DFT results

trigonal Ni2PdPt6 (P-31m, #162) | DFT (r2SCAN) | net magnetic moment μ: 0.0 μ_B/atom
cubic PbWO4 (P2_13, #198) | DFT (r2SCAN) | bulk modulus B: 27 GPa; vs experimental value: PbWO4 (I41/a): bulk modulus = 67 GPa
triclinic ReSeS (P-1, #2) | hybrid DFT (HSE06) | calculated bandgap energy: 1.6 eV; vs experimental value: ReSeS (alloy, P-1): optical gap = 1.39 eV (exciton peak in optical absorption)
Ga4Al5Sb9 (C2) | r2SCAN+rVV10 | cell volume per atom: 29 Å3/atom
tetragonal CuO (P4_2/mmc, #131) | DFT (r2SCAN) | ΔH_f: -0.8 eV/atom; vs experimental value: CuO (monoclinic, C2/c): formation enthalpy = -157.3 kJ/mol, or -0.8152 eV/atom
rhombohedral CsHf8N10 (R-3m, #166) | r2SCAN+rVV10 | cell volume per atom: 14 Å3/atom
TiGeO4 (Cmcm) | DFT (r2SCAN) | volumetric mass density: 4.39 g cm⁻³ | energy relative to competing phases: 144 meV atom⁻¹ | cohesive energy per atom: 5.72 eV/atom
TiSi39C40 (Cm), (021) surface | DFT (r2SCAN) (remark: may be polar) | surface energy per unit area: 3.5 J m-2
PtCuBe2 (Fm-3m) | MS2 | cell volume per atom: 10 Å3/atom
trigonal SrAlGeH (P3m1, #156) | DFT (r2SCAN) | calculated bandgap energy: 1.0 eV
orthorhombic GeAsSe (Pnna, #52) | r2SCAN+rVV10 | volumetric mass density: 4.88 g cm⁻³ | energy relative to competing phases: -23 meV atom⁻¹ | cohesive energy per atom: 3.48 eV/atom; vs experimental value: density = 5.03 g/cm³ (X-ray density, X-ray diffraction)
trigonal ordered Ge0.75Si0.25 (P3m1, #156), (01-12) slab | DFT (r2SCAN) (remark: may be polar) | surface energy per unit area: 1.3 J m-2